Simulation summary

alpha-aluminium fluoride | r²SCAN | V/N: 10.8 Å3/atom; vs experimental value: volume 10.92 Å³/atom (diffraction)
Zr2CCl2 (space group P-3m1) | r²SCAN | V/N: 19.0 Å3/atom
Ca2Sn2GeTe5 (space group R-3m) | r²SCAN | crystallographic density D$_x$: 5.44 g/cm^3 | energy relative to competing phases: 45 meV per atom | energy of cohesion: 3.44 eV atom⁻¹
KLiO (space group P4/nmm) | HSE | net spin moment: 0.00 μB/atom
ZnSnN$_2$ (zinc tin nitride) (space group Pmc2$_1$), temperature: 50 | PET-MAD, anharmonic (SCPH), on a structure that the potential relaxed and DFT didn't | static frequency of the softest supercell mode at 50 K from SCPH with an MLIP: 69 cm^-1 | lowest static phonon frequency among unit-cell-doubling modes at 50 K from SCPH using a machine-learning interatomic potential: 69 cm^-1 | static SCPH frequency of the lowest zone-center optical mode at 50 K using an MLIP: 89 cm^-1 | anharmonicity measure σ^A at 50 K (SCPH, MLIP): 0.18 | SCPH atomic volume at 50 K using a machine learning interatomic potential: 13.53 Å3/atom | SCPH phonon free energy at 50 K using a machine learning interatomic potential: 66.1 meV per atom
SrAl$_2$C$_2$ (space group P$\bar{3}$m1) | HSE | calculated E$_g$^dir: 2.14 eV
ZrInH (space group P$\bar{6}$m2) | r²SCAN | crystallographic density D$_x$: 6.99 g/cm^3 | energy relative to competing phases: 16 meV per atom | energy of cohesion: 3.97 eV atom⁻¹ | D(E$_F$): 0.31 per eV per atom
LiZn2Al (space group P-6m2) | r²SCAN | net spin moment: 0.00 μB/atom
Na$_3$Dy(BO$_3$)$_2$ (space group P2$_1$2$_1$2$_1$) | r²SCAN | V/N: 12.2 Å3/atom
BiClF$_2$ (space group P$\bar{3}$m1) | r2SCAN+rVV10 | energy relative to competing phases: 73 meV per atom
Ca2AlSbO6 (space group P21/c) | r²SCAN | net spin moment: 0.00 μB/atom
Rh$_3$S$_4$ (space group C2/m) | r²SCAN | V/N: 16.3 Å3/atom
Sr2CdCl4F2 (space group P-4m2) | r2SCAN+D3 | V/N: 22.3 Å3/atom
BaPd$_3$P (space group P4/nmm) | r²SCAN | planar-surface α$_s$: 53 % | plasmonic FOM (−Re ε/Im ε) at 633 nm: 0.00 | power reflection coefficient at 633 nm: 49 % | daylight transmittance at a film thickness of 10 nm: 30 % | reflectance difference between polarizations at 633 nm: 9 points | intermediate principal plasma energy normalized to the largest: 1
ScRh$_2$In (space group P4/mmm) | phonons alone in r2SCAN, at 300 K | electron MFP at room temperature from r²SCAN: 15.7 nm
CaF$_2$ (calcium fluoride) (space group P$\bar{6}$2m) | PET-OMAD, Reuss's bound at 300 K (on a structure that the potential relaxed and DFT didn't) | bulk modulus in the Reuss approximation at room temperature computed with a machine-learned force field: 81 GPa; vs experimental value: CaF2 (fluorite, Fm-3m): bulk modulus 82 GPa (Brillouin scattering)